First-principles data

| Formula | Symmetry | System | Method | Remark | Result | expt. |
|---|---|---|---|---|---|---|
| hexagonal nickel sulphide | - | biaxially strained by +2% in the (0001) plane | GGA-PBEsol | - | lattice constant a 3.474 Å; lattice constant c 4.987 Å; density 5.783 g/cm³; mean distance to the nearest neighbour 2.362 Å; shortest distance from S to its first shell of neighbours 2.362 Å; longest distance from S to its first shell of neighbours 2.362 Å | unstrained NiS (NiAs type, P63/mmc): density 5.5 g/cm³; unstrained NiS (β, hexagonal, P63/mmc): a = 9.62 Å |
| Sn₂CaBaO₆ | P4/mmm | - | GGA-PBEsol | - | bulk modulus 156 GPa | - |
| cadmium thioindate (CdIn₂S₄) | I4̄ | - | GGA-PBEsol | - | volume 25.2 Å³/atom | CdIn2S4 (Fd-3m): volume 22.48 Å³/atom (diffraction) |
| zinc-blende lead monoselenide | - | - | HSE06@PBE | - | computed band gap 1.00 eV | PbSe (Fm-3m): band gap 0.28 eV (300 K, direct) |
| GeBi2Sb2Se7 | P3m1 | +1.5% shear strain between [1-100] and [0001] | rev-vdW-DF2 | - | energy relative to the unstrained cell 0.558 meV/atom; shear stress 0.457 GPa | - |
| monoclinic hafnium(IV) oxide | P2₁/c | - | GGA-PBE | - | hole mass (harmonic mean over directions) 2.399 m_e | - |
| TlSc₂ | P6₃/mmc | - | PW91 | doubtful: it includes the strain energy of another functional's geometry | formation energy -0.28 eV/atom | - |
| InGaO₃ | R3c | - | MACE-MPA-0+D3(BJ) (machine-learned potential) | - | volume 11.2 Å³/atom | InGaO3 (P63/mmc): volume 11.42 Å³/atom (diffraction) |
| AlGaB₂N₄ | P3m1 | - | rev-vdW-DF2 | - | volume 10.6 Å³/atom | - |
| TiHf₃Se₈ | - | 2D form, uniaxial strain εyy = +1%, y in-plane and ⊥ shortest lattice vector | GGA-PBE | - | electron affinity 5.23 eV | - |
| LuTaO4 | P-4m2 | at 6 GPa | GGA-PBEsol | - | volume 10.5 Å³/atom | LuTaO4 (P2/c) at ambient pressure: volume 11.92 Å³/atom (diffraction) |
| 1T-hafnium(IV) sulfide | P3̄m1 | ε_[11̄00] = -2%, uniaxial | GLLB-SC | - | electron effective mass 0.56 m_e | - |
| rutile tin(IV) oxide | - | - | HSE06@PBE | - | computed band gap 2.79 eV | band gap 3.59 eV (rutile) |
| titanium monosilicide (TiSi) | Cmmm | - | SCAN | - | density of states within about 0.2 eV of the Fermi level 0.551 states/eV per atom | - |
| thorium disilicide (ThSi₂) | Fm3̄m | - | LDA (VWN) | - | computed band gap 0.00 eV | ThSi2 (I41/amd): band gap 0 eV (a metal, no gap) |
| BiYTe₃ | R3m | - | PBE+D3(BJ) | - | lattice constant a 4.323 Å; lattice constant c 30.73 Å; density 6.817 g/cm³; mean distance to the nearest neighbour 3.036 Å; shortest distance from Te to its first shell of neighbours 2.995 Å; longest distance from Te to its first shell of neighbours 3.323 Å | BiYTe3 (Bi2Te2S type, R-3m): density 6.78 g/cm³ (directly measured density) |